Calculated properties

Compound, System, Functional, Result, experiment
epsilon-titanium hydride, -1.6% biaxial strain in the (001) plane, PBEsol, lowest optical phonon at the zone centre (negative if imaginary) 1160 cm⁻¹, -
B1 indium nitride, -, RPBE, volume 13.4 Å³/atom, InN (P63mc): volume 15.39 Å³/atom (diffraction)
theta-alumina, -, r2SCAN+rVV10, calculated smallest direct gap 5.857 eV, "Al2O3 (α (sapphire), R-3c): band gap 8.8 eV"
perovskite potassium zinc fluoride, "+2% uniaxial strain along [001], other dimensions held", PBE+D3, "energy relative to the unstrained cell 1.901 meV/atom; uniaxial stress, positive in tension 2.081 GPa", -